Simulation summary

crystal; space group; system; functional; remark; result; measured
Au1 O8 P3; C2/m; -; GGA-PBEsol; -; static dielectric constant κ 5.8; -
Cr1 Cs1 S7 Sb2; C2; -; r²SCAN; -; highest spin moment of any atom 2.872 Bohr magnetons; -
Hf3 Mg5; I4/mmm; -; LAK; -; density of states N(E) averaged over approximately E_F ± 0.2 eV 0.860 states/eV per atom; -
C4H10N2O2; Pnma; -; r²SCAN+D3(BJ); -; effective mass of electrons 2.16 m_e; -
RbAg3Br6; Cmmm; -; PET-MAD-S 1.6 (machine-learned potential); without LO-TO splitting; maximum zone-center phonon frequency (no LO-TO splitting) 199 cm^-1; -
Sr2Ga2Bi; Cmmm; +3% biaxial strain in the (001) plane; r²SCAN; -; "unit-cell parameter a 4.440 angstrom; b 15.37 angstrom; cell parameter along the c axis 4.437 angstrom; density 5.745 g/cc; average nearest-neighbour interatomic distance 3.031 angstrom; shortest Bi–neighbor distance in the first coordination shell 3.226 angstrom"; -
Fe2 In1 Ti2; P4/mbm; -; LDA; doubtful: it includes the strain energy of another functional's geometry; E_form -0.18 eV/atom; -
Al2 C1 Nd2 Ru2; C2/m; -; PET-OMat-S (machine-learned potential); without LO-TO splitting; maximum zone-center phonon frequency (no LO-TO splitting) 836 cm^-1; -
SrMg3PbN4; Cm; -; r²SCAN; -; calculated band gap 0.71 eV; -
Ag1 Au2 Fr1 K2 P2; C2/m; -; HSE; -; "strong-absorption onset (α = 10 μm⁻¹) 2.366 eV; reflectivity R(λ = 589 nm) 26.69 %; real part of the complex refractive index at 589 nm 3.124; extinction coefficient κ (λ = 589 nm) 0.190; real part of the complex refractive index at 193 nm 1.275; extinction coefficient κ (λ = 193 nm) 1.201"; -
Cu3AgAl3; R3; -; LDA; -; density of states N(E) averaged over approximately E_F ± 0.4 eV 0.301 states/eV per atom; -
Mg3MoN4; Pmn21; +1.5% biaxial strain in the (010) plane, other dimensions held; MS-B86bl; -; calculated E_g (direct) 3.435 eV; -
ilmenite NiTiO3; -; uniaxially strained by +2% along [0001]; LDA+U; -; net spin moment 0.40 Bohr magnetons per atom; unstrained NiTiO3 (R-3): saturation moment per atom 0.446 μB (in a saturating field, 1.5 K, pulsed-field magnetisation)
Se1 Zn1; P6_3/mmc; -; WC; -; "density of states N(E) averaged over approximately E_F ± 0.2 eV 0.160 states/eV per atom; mean Fermi velocity ⟨v_F⟩ 3.510 10⁵ m/s"; -
I4 Sn1; I-42m; -; PBEsol+D3(BJ); -; calculated band gap 0.96 eV; I4 Sn1 (Pa-3): optical gap 2.6 eV (film, UV-vis absorption)
Au1 C2 Pd5; C2; -; r²SCAN; -; calculated band gap 0.00 eV; -
Mn2CoGe; P4/mmm; -; GGA-PBEsol; -; bulk elastic modulus 204 GPa; -
Co1 Fe9 Mn1 Pt1; I4/mmm; I4/mmm configuration, 100% heteroatomic pairs; BEEF-vdW; doubtful: it includes the strain energy of another functional's geometry; energy per atom referenced to the P4mm atomic arrangement -4.004 meV atom⁻¹; -
Ge3 O8 Pb5; Cm; -; MACE-MPA-0 (machine-learned potential); -; minimum optical phonon frequency ω_min at the Γ point (imaginary modes negative) -235.5 cm^-1; -
Cl2 I2 K2 Mg1; I4/mmm; at 0.5 GPa; GGA-PBEsol; -; "strong-absorption onset (α = 10 μm⁻¹) 5.014 eV; reflectivity R(λ = 589 nm) 10.65 %; real part of the complex refractive index at 589 nm 1.969; extinction coefficient κ (λ = 589 nm) 0.000; real part of the complex refractive index at 193 nm 2.519; extinction coefficient κ (λ = 193 nm) 1.425"; -
hexagonal CaH2; -; P63/mmc symmetry prior to optimization; r²SCAN+D3(BJ); -; optical transition energy (median) 5.802 eV; -
Nd2FeCoO6; P4/mmm; at 10 GPa; PET-OMat-S (machine-learned potential); -; average volume per atom 10.5 Å3/atom; -
Ga1 Mo4 Se4 Te4; F-43m; -; MS1; -; "density of states N(E) averaged over approximately E_F ± 0.4 eV 0.547 states/eV per atom; degree of spin polarisation around E_F -17.31 %; highest spin moment of any atom 0.210 Bohr magnetons"; -
Se2 Tl1 Y1; R-3m; constrained to the ScTlSe2 lattice; r²SCAN; -; "second-order elastic constant C33 111.5 GPa; second-order elastic constant C44 41.39 GPa; ν (Hill average) 0.285; isotropic aggregate V_P 3.906 km s⁻¹; shear sound speed (polycrystalline) 2.141 km s⁻¹; elastic Debye temperature θ_D 239.2 K"; -